## α-quartz silica, +2% isotropic strain within the (0001) plane
DFT-PBEsol results
volume: 13.4 Å3/atom
experimental value: unstrained SiO2 (P3221): volume = 12.56 Å³/atom (diffraction)

## Nb3CP2 [R32]
PET-OMat-S (machine-learned potential) results
volume: 14.8 Å3/atom

## BiVO4 [P4/nbm], +1.6% uniaxial strain along [100]
DFT-PBEsol results
volume: 12.5 Å3/atom
experimental value: unstrained BiVO4 (Pbcn): volume = 13.46 Å³/atom (diffraction)

## InAlN2 [P3m1], -1.5% uniaxial strain along [0001]
DFT-PBEsol results
volume: 12.8 Å3/atom

## Co$_4$B$_3$ [C2/c, no. 15], 10 GPa
CHGNet 0.3.0 (machine-learned potential) results
volume: 8.0 Å3/atom

## Cu$_2$CdTiTe$_4$ [I$\bar{4}$2m, no. 121]
PET-OMat-S (machine-learned potential) results
volume: 29.5 Å3/atom

## RbKCa$_2$F$_6$ [Fm$\bar{3}$m, no. 225]
DFT-PBE results
volume: 18.1 Å3/atom

## Hf3GeO8 [P2/m], at 3 GPa
PET-MAD-S 1.6+D3(BJ) (machine-learned potential) results
volume: 11.5 Å3/atom

## Cs2ZnBr4 [Pnma], +1.5% uniaxial strain along [010]
DFT-PBE results
volume: 41.5 Å3/atom
experimental value: unstrained Cs2ZnBr4 (Pnma): volume = 38.24 Å³/atom (diffraction)

## ZrNiSi2 [Pmn21]
DFT-PBE results
volume: 14.5 Å3/atom

## 21R-silicon carbide
PET-OMAD-S+D3(BJ) (machine-learned potential) results
volume: 10.2 Å3/atom
experimental value: SiC (P3m1): volume = 10.35 Å³/atom (diffraction)

## ilmenite-type zinc metagermanate, 3 GPa
rigid-ion Morse (force field) results
volume: 9.6 Å3/atom

## CoNi$_4$Si$_{10}$ [I4/mmm, no. 139]
DFT-r2SCAN results
volume: 12.8 Å3/atom

## ordered Sn$_{0.125}$Si$_{0.375}$Ge$_{0.5}$ [R3m, no. 160], -0.75% isotropic strain within the (0001) plane
DFT (LDA) results
volume: 22.6 Å3/atom

## Sb4Se3Te3 [Pmn21]
PBE+D3(BJ) results
volume: 28.8 Å3/atom

## Cs$_4$CdNi$_3$F$_{12}$ [R$\bar{3}$m, no. 166]
PET-OMat-S+D3(BJ) (machine-learned potential) results
volume: 17.0 Å3/atom
experimental value: volume = 16.70 Å³/atom (diffraction)